With SevenNet-l3i5 (machine-learned potential), we obtain for rhombohedral Sr-Ir-Ga compound Sr2IrGa (space group No. 160) a formation energy of -0.6 eV per atom.
Calculations on rhombohedral LiScTe2 (lithium scandium telluride) (space group No. 166) with DFT-LDA (remark: doubtful: the gap is so narrow that the bands may be inverted) yield a mean electron effective mass of 0.44 electron masses.
Calculations on monoclinic CsLiMgS2 (cesium lithium magnesium sulfide) (space group No. 12) with DFT (PBEsol) yield a volume of 24 Å³ per atom.
Calculations on RhCu2Sn (space group C2/m) with r2SCAN+D3(BJ)-ATM yield a density of states within about 0.4 eV of the Fermi level of 0.432 states/eV per atom.
With HSE12s, we obtain for tetragonal La-Au-Ga compound LaAuGa6 (space group No. 123) a density of states within about 0.2 eV of the Fermi level of 0.188 states/eV per atom.
With hybrid DFT (HSE06), we obtain for tetragonal Co-Pd compound CoPd3 (space group No. 123) (-2% isotropic strain within the (001) plane) a volume of 14 Å³ per atom.
With r2SCAN+SOC, we obtain for tetragonal Pd-Pt compound Pd5Pt (space group No. 123) a density of states within about 0.2 eV of the Fermi level of 1.908 states/eV per atom.
Calculations on trigonal LaPtBiO6 (lanthanum platinum bismuth oxide) (space group No. 149) with MACE-MPA-0 (machine-learned potential) (remark: without LO-TO splitting) yield a highest zone-center phonon frequency of 574 cm⁻¹.
Calculations on rhombohedral Ga2In5P5As2 (space group No. 160) (-0.75% isotropic strain within the (0001) plane) with hybrid DFT (HSE06) yield a calculated band gap of 0.9 eV.
With r2SCAN+rVV10, we obtain for PbZn3Hg2S5Se (space group Cm) a mean electron effective mass of 0.21 electron masses.
Calculations on rhombohedral ordered NaSn0.5Ge0.5Cl3 (space group No. 146) with DFT (PBEsol) yield a volume of 28 Å³ per atom.
With evGW0@r2SCAN, we obtain for Rb2AuCuSe2 (space group C2/m) a calculated smallest direct gap of 2.491 eV.
Calculations on PdGeS4 (space group C2/m) with rVV10 (remark: without LO-TO splitting) yield a highest zone-center phonon frequency of 331 cm⁻¹.
With PET-MAD-S 1.6 (machine-learned potential), we obtain for rhombohedral ordered NaMg0.5Hg0.5F3 (space group No. 146) a bulk modulus of 60 GPa.
With SevenNet-l3i5 (machine-learned potential), we obtain for GaAl2N2P (space group P3m1) (-2.25% uniaxial strain along [11-20], other dimensions held) an energy relative to the unstrained cell of 3.708 meV/atom and a uniaxial stress, positive in tension of -3.987 GPa.
Calculations on monoclinic Ge2BiSbSe5 (space group No. 8) with evGW@r2SCAN yield a calculated smallest direct gap of 0.475 eV.
Calculations on rhombohedral LuRhF6 (lutetium rhodium fluoride) (space group No. 148) with hybrid DFT (HSE06) (remark: doubtful: it relaxed to a cell whose proportions differ from the given one's by over 8%) yield a mean electron effective mass of 1.39 electron masses.
Calculations on tetragonal Nb-Ru compound Nb3Ru (space group No. 123) with mBEEF yield a volume of 16 Å³ per atom.
With PET-OMAD-S+D3(BJ) (machine-learned potential), we obtain for monoclinic ordered As2Se1.5Te1.5 (space group No. 8) a lowest optical phonon at the zone centre (negative if imaginary) of 54.21 cm⁻¹.
Calculations on orthorhombic ZrSe (zirconium selenide) (space group No. 63) with DFT (r2SCAN) yield a density of states within about 0.4 eV of the Fermi level of 0.379 states/eV per atom.
With DFT (PBEsol), we obtain for tetragonal ZrTi2TaGe2 (zirconium titanium tantalum germanide) (space group No. 99) an elastic constant C33 of 313.6 GPa, an elastic constant C44 of 87.28 GPa, a Drude plasma energy (mean over directions) of 3.622 eV, a Drude plasma energy (in the basal plane) of 4.032 eV, a Drude plasma energy (along c) of 2.615 eV and a resistivity times mean free path, ρλ (mean over directions) of 13.45 10⁻¹⁶ Ω m².
With rVV10, we obtain for hexagonal W2TiMoTe8 (tungsten titanium molybdenum telluride) (space group No. 187) (uniaxial strain ε = +0.75% along [11-20]) a lowest optical phonon at the zone centre (negative if imaginary) of 13.40 cm⁻¹.
With rVV10, we obtain for triclinic Bi3SbS4Br4 (space group No. 1) a volume of 28 Å³ per atom.
With DFT (PBEsol), we obtain for tetragonal Ta-Pt compound Ta2Pt (space group No. 140) a resistivity at 300 K of 39 μΩ cm.
Calculations on MgBe2F6 (space group P-31m) with DD-RSH-CAM yield a calculated smallest direct gap of 15.56 eV.
Calculations on rhombohedral PdNiSi4 (palladium nickel silicide) (space group No. 166) with DFT (PBEsol) yield a density of states within about 0.2 eV of the Fermi level of 0.338 states/eV per atom, a shear modulus (Hill average) of 21.53 GPa, a Young's modulus (Hill average) of 61.63 GPa, an elastic constant C11 of 192.7 GPa, an elastic constant C12 of 135.1 GPa and an elastic constant C13 of 119.8 GPa.
With hybrid DFT (HSE06), we obtain for orthorhombic CdAg2SiS2Se2 (space group No. 42) a lowest optical phonon at the zone centre (negative if imaginary) of 37.32 cm⁻¹.
Calculations on trigonal HgLaO6I (space group No. 149) with MACE-MPA-0 (machine-learned potential) yield a formation energy of -1.4 eV per atom.
With mTASK, we obtain for Ti2Pt2GeSi (space group P-4m2) (remark: doubtful) a mean electron effective mass of 0.59 electron masses.
With DFT (r2SCAN), we obtain for tetragonal Hf-Rh-In compound Hf4RhIn (space group No. 123) (-2.4% isotropic strain within the (001) plane) a lowest optical phonon at the zone centre (negative if imaginary) of 54.50 cm⁻¹.
With DFT (r2SCAN), we obtain for orthorhombic TaP (tantalum phosphide) (space group No. 62) a calculated band gap of 0.0 eV. When TaP (I41md) is measured, the band gap is 0 eV (metallic, no gap).
Calculations on B2 NiMn (space group Pm-3m) (+1.5% uniaxial strain along [111]) with r2SCAN+rVV10 yield a density of states within about 0.2 eV of the Fermi level of 0.535 states/eV per atom, a mean Fermi velocity of 4.156 10⁵ m/s, a spin polarisation near the Fermi level of -39.97 %, a largest spin moment on one atom of 3.867 μB, an energy relative to the unstrained cell of 2.486 meV/atom and a uniaxial stress, positive in tension of 4.404 GPa.